When the (0001) surface of RhPd2 [#164] (20.2 Å slab) is calculated with LDA (remark: doubtful: it includes the strain energy of another functional's geometry), the E_surf is 1.92 J/m2.

When ordered Zr0.75Ti0.25O2 [#121] is calculated with PBEsol, the E_f is -3.43 eV per atom.

When an ultrathin sheet of 3R-tungsten disulfide (layer count 5) is calculated with HSE06@PBE (remark: doubtful), the ionization energy is 5.31 eV. In experiments on WS2 (R3m), the ionisation energy is 5.74 eV (film, 1 layer).

We ran rev-vdW-DF2 on half-Heusler NbCoSb [F-43m] and found that its DOS within ~0.4 eV of EF is 1.255 states/eV per atom.

When Cd2HgS3 [P3m1] (under -1% of biaxial strain in the (0001) plane ({111} on the underlying cubic axes)) is calculated with HSE06, the theoretical width of the largest electronic gap close to EF is 1.321 eV and the theoretical E_gap (HOMO-LUMO) is 1.321 eV.

We ran LAK on MgSnZn6O8 [#8] (remark: doubtful: it includes the strain energy of another functional's geometry) and found that its E_f is -1.79 eV per atom.

We ran PBEsol on the (11-20) surface of CoCu [P-6m2] (4.9 Å film) and found that its mean nearest-neighbor separation is 2.357 Å, its film thickness t from the outermost nuclear positions is 3.661 Å and its shortest nearest-neighbor distance is 2.308 Å.

We ran HSE06@PBE on the (0001) surface of beta-silicon nitride (5.8 Å slab) and found that its ionization energy is 7.08 eV.

When ordered In0.5Ga0.25Al0.25Sb0.5As0.5 [#8] is calculated with PET-OMAD-S (machine-learned potential), the shear modulus (VRH average) is 25.05 GPa, the Hill Young's modulus EH is 64.55 GPa, the largest normal-mode wavenumber at the simulation cell's Brillouin-zone center is 322.1 cm⁻¹ and the energy of mixing ΔE_mix (reference states: In2GaAlSb4 and In2GaAlAs4, both in space group Cm) is 14.97 meV/atom.

When the (11-20) surface of BaPbH6 [#166] (7.2 Å slab) is calculated with PBEsol, the E_surf is 0.24 J/m2.

We ran PBEsol on ordered Hf0.5Zr0.5N [#187] and found that its average volume per atom is 11.6 Å³/atom.

When Sb substituting for Si (site 1 of 2) in GeSi3O8 [Cmmm] (1 in 6) is calculated with LDA (remark: doubtful), the total spin moment ms of the cell is 0.239 Bohr magnetons and the largest single-site spin moment (m_max) is 0.074 Bohr magnetons.

We ran BLYP on a neutral missing nitrogen atom (VN) (next to 1 In and 5 Sc) in ordered Sc0.8In0.2N [#87] (30-atom supercell) and found that its theoretical width of the largest electronic gap close to EF is 0.546 eV and its theoretical E_gap (HOMO-LUMO) is 0.000 eV.

We ran PBEsol on the (010) surface of LaLuY2O6 [#8] (3.6 Å slab) and found that its ionization energy is 4.61 eV.

When a sheet of 2H-MoTe2 [P63/mmc] (1 layer) is calculated with PBEsol, the mh* (harmonic average over directions) is 0.684 m_e.

We ran r2SCAN+D3(BJ) on the (11-20) surface of ordered MgS0.5Se0.5 [#156] (12.5 Å slab) (remark: doubtful: it includes the strain energy of another functional's geometry) and found that its E_surf is 0.66 J/m2.